DFT results

At the HSE06 level, double perovskite Ba2ScNbO6 shows a calculated band gap of 4.25 eV.
At the r2SCAN level, Sc2RuPd (P4/mmm) shows a density of 7.27 g/cm³, an energy above competing phases of -34 meV/atom, a cohesive energy of 5.45 eV/atom and a states at Fermi level of 0.26 per eV per atom.
According to r2SCAN+rVV10, ordered AgTe0.5S1.5(11-1) (Cc) (remark: about 0.4 eV more on a face of like energy) has a semilocal electron affinity of 4.24 eV and a semilocal ionisation energy of 5.53 eV.
At the r2SCAN+rVV10 level, Rb2HgSnTe4 (I-42m) shows a bulk modulus of 20 GPa.
According to r2SCAN+rVV10, calcite-type InBO3 has a bulk modulus of 179 GPa. As measured, it has a bulk modulus of 158 GPa (synchrotron powder XRD in a diamond anvil cell at room temperature).
At the r2SCAN+rVV10 level, Na2SrNb2O7 (I4/mmm) shows a net moment of 0.00 μB per atom.
According to PBEsol, Sc3Te(001) (Cmcm) has a surface energy of 1.15 J/m².
At the r2SCAN+rVV10 level, Sr2PdZn (Amm2) shows a shear modulus of 17 GPa and a Young's modulus of 44 GPa.
At the r2SCAN+D4 level, Y3C(015) (Immm) shows a work function of 3.26 eV.
According to r2SCAN, Nb2Co3Ga(11-22) (P63/mmc) has a surface energy of 2.51 J/m².
At the r2SCANh level, a neutral S monovacancy in TlScS2 (P63/mmc) shows a change of the net moment by a vacancy of 0.00 μB.
At the r2SCAN+rVV10 level, orthorhombic Ca2Si shows an energy of formation of -0.56 eV per atom. When Ca2Si (Pnma) is measured, the formation enthalpy is -168 kJ/mol (powder, 298 K, Knudsen effusion mass spectrometry and microbalance).
At the r2SCAN level, Hf6Co23 (Fm-3m) shows an energy of formation of -0.21 eV per atom.
At the r2SCAN level, Pu2BeSi3 (Fmmm) shows a largest atomic moment of 4.90 μB, a magnetisation of 0.00 T, a size of the spin polarisation at Fermi level of 0.00 % and a lead of parallel spins over the best other order of -50 meV per magnetic atom.
At the r2SCAN level, the (121) surface of ErFeIr (Imma) shows a surface energy of 2.05 J/m².
At the r2SCAN level, Sc3Al5O12 (Ia-3d) shows a shear modulus of 112 GPa and a Young's modulus of 282 GPa.
According to the study of a defect (r2SCAN, against HSE06's band edges), Ga on the Ge site in BeZnGe2As4 (I-42m) has a defect's formation energy in mid-gap, under the growth that favours it of 0.14 eV.
At the r2SCAN+rVV10 level, MgAu2Ga (P63/mmc) shows a shear modulus of 43 GPa and a Young's modulus of 114 GPa.
At the r2SCAN level, YTiNi (P4/nmm) shows an energy of formation of -0.31 eV per atom.
According to r2SCAN, Pd5Al3 (I4/mmm) has a volume of 14.3 Å³ per atom.
At the r2SCAN level, TiVC (I-42d) shows a volume of 12.0 Å³ per atom.
At the HSEsol level, Mg8Cd7GeSe8S8 (Cm) shows a net moment of 0.00 μB per atom.
At the r2SCAN+U level, CaMoO3 (Pnma) shows a largest atomic moment of 1.02 μB, a magnetisation of 0.00 T and a lead of parallel spins over the best other order of -62 meV per magnetic atom.
According to r2SCAN, a neutral Ca vacancy in Ca2IrSn2 (C2/m) (Ca-rich) has a defect formation energy of 2.97 eV.